First-principles data

monoclinic GeO₈Si₂Sn (Pm) (-2% biaxial strain in the (010) plane) was studied in HSE06@PBE, where its calculated minimum vertical band gap equals 4.147 eV.
Within GW (G0W0@PBE), trigonal BGaNP (P3m1) is found to have a calculated minimum vertical band gap of 1.455 eV.
AuAg2I3 (Cmcm) was studied in vdW-DF-C09 (remark: doubtful: it relaxed to a cell whose proportions differ from the given one's by over 8%), where its calculated minimum vertical band gap equals 0.138 eV.
Within rev-vdW-DF2, PbGe3SSe3 (Pm) is found to have a calculated minimum vertical band gap of 0.810 eV.
beta-Ge3N4 (P63/m) (+2.25% uniaxial strain along [1-100]) was studied in PBE, where its calculated minimum vertical band gap equals 1.417 eV.
Within r²SCAN+D3(BJ)-ATM, monoclinic N₄Si₂Zr (Pm) is found to have a calculated minimum vertical band gap of 2.666 eV.
tetragonal ordered Hf₀.₂₅Zr₀.₇₅O₂ (P4̄2m) (-3% biaxial strain in the (110) plane) was studied in GW (G0W0@PBEsol), where its calculated minimum vertical band gap equals 5.705 eV.
Within GW (G0W0@PBE), cubic Ca₃NSb (Pm3̄m) is found to have a calculated minimum vertical band gap of 1.069 eV.
Measurements on unstrained Si3N4 (cubic spinel, Fd-3m) find a band gap of 4.8 eV (powder, soft X-ray absorption and emission spectroscopy). Within r2SCAN, beta-Si3N4 (P63/m) (-1.5% uniaxial strain along [0001]) is found to have a calculated minimum vertical band gap of 5.372 eV.
Within optB88-vdW, In2GeSiO7 (Cm) is found to have a calculated minimum vertical band gap of 2.614 eV.
monoclinic AlAsIn₂P₂ (Cm) (-2% uniaxial strain along [010]) was studied in PBE0, where its calculated minimum vertical band gap equals 2.400 eV.
Within HSE06@PBE, rhombohedral GaO₃Y (R3̄c) is found to have a calculated minimum vertical band gap of 5.319 eV.
tetragonal Al₂LaO₆Y (P4/mmm) was studied in PBE, where its calculated minimum vertical band gap equals 3.327 eV.
Within rev-vdW-DF2, an ultrathin sheet of Se₂W is found to have a calculated minimum vertical band gap of 1.625 eV.
MgCdGeSiO6 (R3) was studied in r2SCAN, where its calculated minimum vertical band gap equals 4.035 eV.
Within PBE, monoclinic C₅Ge₃Pb₂ (C2) (on the lattice of Pb2Si3C5) is found to have a calculated minimum vertical band gap of 1.494 eV.